Computed values

zirconium digermanide (space group No. 180) | OFR2 | average DOS within approximately ±0.2 eV of the Fermi level 0.420 states/eV per atom
TaMo6 (space group Fmmm) | LDA | average DOS within approximately ±0.2 eV of the Fermi level 0.528 states/eV per atom
C3F3BrN2S3 (space group P21/m) | r2SCAN+D3(BJ) (remark: doubtful) | hole eff. mass (directional harmonic avg.) 2.541 m_e
Ti₂V₂C₃ (space group No. 160), under 3 GPa | PBEsol | V/N 10.2 Å³ per atom
Sn₂GePb (space group No. 122) | PBEsol | average DOS within approximately ±0.2 eV of the Fermi level 0.118 states/eV per atom
In₃Al₃N₄As₂ (space group No. 156) | LDA (remark: doubtful: it includes the strain energy of another functional's geometry) | ΔH_f -0.40 eV/atom
NbCu₂Co (space group No. 123) | r2SCAN | frequency of the lowest Γ-point optical mode (negative values denote imaginary frequencies) 110.5 cm^-1
Pd₇AlGe₂ (space group No. 139) | r2SCAN | calculated density 9.740 g cm⁻³ | average nearest-neighbour interatomic distance 2.543 angstrom | lattice parameter along the a axis 4.005 angstrom | c 19.49 angstrom | mean first-shell distance at the Pd site 2.752 angstrom
Sc₂Zn (space group No. 139) | MACE-MPA-0 (machine-learned potential) | V/N 21.0 Å³ per atom
PNO₂H₆ (space group No. 12) | rev-vdW-DF2 (remark: doubtful) | lattice parameter along the a axis 7.516 angstrom | mean first-shell distance at the H site 1.438 angstrom
weberite-type Na₂NiCrF₇, ε_biax = -0.5% in the (001) plane | PBEsol (remark: doubtful) | hole eff. mass (directional harmonic avg.) 5.996 m_e
Te₂Se (space group No. 186), relaxed from Cmc2_1 | RPA@r2SCAN | relative energy E_rel (reference: P63mc structure) 0.05 meV atom⁻¹
Ta₂MoAl₇Co (space group No. 8) | HSE06 | calculated VBM–CBM gap 0.00 eV
MnFeGe₂ (space group No. 123), ε_biax = -2.25% in the (100) plane | PBEsol+SOC | net spin moment 0.16 μB per atom
Mg2CdZn2O5 (space group I-4m2) | PBEsol | V/N 12.6 Å³ per atom
ScZr₂As (space group No. 63) | MACE-MPA-0 (machine-learned potential) (remark: without LO-TO splitting) | highest optical phonon frequency at Γ 207 cm^-1
Zr₂CoSi₂ (space group No. 12), ε_[001] = -1.5%, uniaxial | r2SCAN | maximum distance from Co to its first-shell neighbors 2.396 angstrom | average Poisson strain 0.379 %
Ta₂TiSiC₄ (space group No. 156), ordering with P3m1 symmetry, 10% of pairs unlike | r2SCAN | V/N 12.9 Å³ per atom
H₂Ca₂O₃ (space group No. 164), +1.6% strain along [11-20], no Poisson relaxation | r2SCAN+rVV10 | median optical excitation energy 10.34 eV | ΔE vs. the undeformed cell 0.949 meV atom⁻¹ | σ_uniaxial (tensile > 0) 2.076 GPa
CaSiOSe₂ (space group No. 19) | HSE06 | calculated density 3.575 g cm⁻³ | average nearest-neighbour interatomic distance 2.046 angstrom | lattice parameter along the a axis 4.583 angstrom | lattice constant b 8.052 angstrom | c 12.19 angstrom | mean first-shell distance at the Ca site 2.476 angstrom
CaInAsS (space group No. 160) | PBEsol (remark: doubtful) | hole eff. mass (directional harmonic avg.) 0.202 m_e
Sc₄AsP₃S₈Se₈ (space group No. 5) | r2SCAN | calculated density 3.360 g cm⁻³ | average nearest-neighbour interatomic distance 2.196 angstrom | lattice parameter along the a axis 21.15 angstrom | lattice constant b 7.695 angstrom | c 8.066 angstrom | β angle of the conventional unit cell 111.5 deg
ferberite (FeWO4) (space group P2/c) | PBEsol | average DOS within approximately ±0.4 eV of the Fermi level 0.485 states/eV per atom | electron spin polarization in an energy window around E_F -99.67 % | maximum spin magnetic moment on a single atom 3.541 μ_B; vs experimental value: ordered moment 4.75 μB (for Fe, at 30 K, by neutron diffraction, on a powder)
PrAgAl₃ (space group No. 107), ε_biax = -0.75% in the (100) plane | BEEF-vdW | average DOS within approximately ±0.2 eV of the Fermi level 1.073 states/eV per atom | electron spin polarization in an energy window around E_F 68.17 % | maximum spin magnetic moment on a single atom 2.090 μ_B